First-principles data

| compound | space group | system | measured | method | remark | result |
|---|---|---|---|---|---|---|
| ordered K$_{0.5}$Na$_{0.5}$HS | Pm | biaxial ε$_∥$ = -0.5%, (001) plane | - | DFT (r2SCAN) | - | computed E$_g$ (direct) 3.652 eV |
| calcite-type cadmium(II) carbonate | - | biaxial ε$_∥$ = -3.6%, (10-10) plane | unstrained CdCO3 (R-3c): highest zone-centre phonon = 1393 cm⁻¹ (powder, Raman at ambient conditions) | DFT (PBE) | without LO-TO splitting | highest optical phonon frequency at Γ 1376 cm⁻¹ |